Simulation summary

hexagonal Gd2O3 (P-3m1) by WC -> largest atomic spin magnetic moment 6.905 μB
Mg6MnCoO8 (P4/mmm) by r2SCAN -> largest atomic spin magnetic moment 4.400 μB
CoBr2, sheet, -1.5% biaxial strain in its plane by PBEsol -> largest atomic spin magnetic moment 2.372 μB, energy difference ΔE with respect to the unstrained lattice 3.103 meV per atom, mean normal membrane stress (tension positive) -0.843 N/m
Ag2 Li4 Mn2 O7 (C2) by PBE+U -> largest atomic spin magnetic moment 3.960 μB
MgMnO3 (R-3) by HSE06 (remark: not the ground state) -> largest atomic spin magnetic moment 2.670 μB [experiment: ordered moment = 2.527 μB (for Mn, 3 K, powder neutron diffraction)]
Cs1 In1 O4 V1 (Imm2) by PBE+U -> largest atomic spin magnetic moment 0.940 μB
LiPtFeF6 (P-31c) by r2SCAN -> largest atomic spin magnetic moment 4.200 μB
Cr1 Ga4 Na1 O8 (Pmna) by PBE+U -> largest atomic spin magnetic moment 2.940 μB
Mn1 O4 Pb1 Si1 (Pnma) by PBE+U -> largest atomic spin magnetic moment 4.630 μB
Co1 Pt1 W6 (Pm-3), constrained to the W6PtAl lattice by PBEsol (remark: doubtful) -> largest atomic spin magnetic moment 1.240 μB
ordered TiCl1.5I1.5 (Pm), +2.25% [010] uniaxial strain by HSEsol -> largest atomic spin magnetic moment 0.001 μB
Co1 La2 S6 Ti1 (Fm-3m) by HSE06 -> largest atomic spin magnetic moment 1.060 μB